MACE-MPA-0 (machine-learned potential) gives FeB-type HfSi (Pnma) (+1% biaxial strain in the (100) plane) an atomic volume of 17 Å^3/atom. In the lab, unstrained HfSi (Pnma) shows a volume of 16.97 Å³/atom (diffraction). MACE-MPA-0 (machine-learned potential) gives MnNiAl2 (Cmmm) an atomic volume of 13 Å^3/atom. LDA predicts that In2GeS (R-3m) has an atomic volume of 21 Å^3/atom. r2SCAN+D3(BJ) gives Si4GeC3 (P-43m) (+1.6% biaxial strain in the (001) plane) an atomic volume of 13 Å^3/atom.